First-principles data

PBEsol gives Pb5STe4 (space group I4/mmm, No. 139) (4 GPa) (remark: doubtful: the gap is so narrow that the bands may be crossed or inverted) a calculated band gap of 0.07 eV. HSE06 predicts that anatase IrO2 (space group I4_1/amd, No. 141) has a calculated band gap of 0.00 eV. Experiment gives IrO2 (rutile, P42/mnm) a band gap of 0 eV (metallic, no gap). SCAN predicts that CoRu3Ge2Si2 (space group Pm) has a calculated band gap of 0.00 eV. PBE gives rock-salt YAs (space group Fm-3m) a calculated band gap of 0.00 eV. PBEsol0 predicts that In2Ge2O7 (space group Fd-3m, No. 227) (-0.5% (110) biaxial strain) has a calculated band gap of 3.78 eV. Measurements on unstrained In2Ge2O7 (C2/m) find a band gap of 4.43 eV. HSE06 gives TiMnS4 (space group P2_1/c, No. 14) a calculated band gap of 0.00 eV. rSCAN gives CoNi3Al4 (space group P4/mmm, No. 123) (6 GPa) a calculated band gap of 0.00 eV. HSE06@PBE gives WMo3S8 (space group Cm, No. 8) (uniaxial [010] strain of -1%) a calculated band gap of 1.31 eV. HSE06@PBE predicts that ZrWO5 (space group Pm, No. 6) has a calculated band gap of 2.44 eV. HSE06 gives 2H-GaP a calculated band gap of 1.99 eV. Measurements on GaP (P63mc) find a band gap of 2.19 eV (nanostructure, film, 10 K, photoluminescence excitation). PBEsol+SOC gives GeSi3 (space group Fmm2) (-1.5% uniaxial strain along [001]) a calculated band gap of 0.00 eV. HSE06 predicts that In6P5As (space group Pm, No. 6) (+2% (001) biaxial strain) has a calculated band gap of 1.00 eV. LAK gives Al2PAs (space group Cm, No. 8) (uniaxial [100] strain of +0.5%) a calculated band gap of 2.16 eV. WC gives BaZrGe2 (space group Pmn2_1, No. 31) (uniaxial [010] strain of +2%) a calculated band gap of 0.00 eV. WC predicts that CdPbS2 (space group P-4m2) (on the lattice of CdHgS2) has a calculated band gap of 0.46 eV. HSE03 predicts that sphalerite (ZnS) has a calculated band gap of 3.20 eV. In experiments on it, the band gap is 3.6 eV (sphalerite). LDA gives WMoS2Se2 (space group P-6m2, No. 187) a calculated band gap of 0.62 eV. Experiment gives WMoS2Se2 (alloy, P63/mmc) an optical gap of 1.74 eV (nanostructure, UV-Vis absorbance). PBEsol predicts that ZnCdSn2O6 (space group R3, No. 146) has a calculated band gap of 1.19 eV. PBEsol gives HfTiN2 (space group P3m1) (+1% uniaxial strain along [1-100]) a calculated band gap of 0.00 eV. HSE06 gives Pb2ZrTiO6 (space group Amm2, No. 38) a calculated band gap of 3.52 eV. rVV10 predicts that Pb3SO6 (space group Cmcm, No. 63) has a calculated band gap of 2.44 eV. revPBE gives TaNbP2 (space group Cm, No. 8) (6 GPa) a calculated band gap of 0.00 eV. PW91 predicts that La2NP (space group R-3m, No. 166) ((0001) in-plane biaxial strain of +1%, no out-of-plane cell relaxation) has a calculated band gap of 0.00 eV. PBE0@PBE predicts that MgZnO2 (space group P3m1, No. 156) (ordered, space group P3m1, 17% unlike pairs) has a calculated band gap of 3.98 eV. In the lab, Mg0.5Zn0.5O (alloy) shows a band gap of 4.5 eV (film, metastable solid solution). HSE06@PBE predicts that SrHgPBr (space group Pmm2) (+1% uniaxial strain along [010]) has a calculated band gap of 0.96 eV. LDA gives SbAgSn2Al2 (space group P-6m2, No. 187) (6 GPa) a calculated band gap of 0.00 eV. HSE06@PBE predicts that S (space group P3221) has a calculated band gap of 3.49 eV. Measurements on S (Fddd) find a band gap of 2.6 eV (300 K). r2SCANh gives BaSrHfTiO6 (space group F-43m, No. 216) (-1.5% (001) biaxial strain) a calculated band gap of 3.81 eV. vdW-DF gives YSc2InN4 (space group Pmmm, No. 47) a calculated band gap of 0.77 eV. vdW-DF-cx gives TiMo2CN2 (space group P-3m1, No. 164) a calculated band gap of 0.00 eV. WC gives MoCrSi2 (space group P2_1, No. 4) (+1.6% (100) biaxial strain) a calculated band gap of 0.00 eV. PBE0@PBE predicts that InGa5N6 (space group Cm, No. 8) (uniaxial [100] strain of +3%, laterally clamped) has a calculated band gap of 2.80 eV.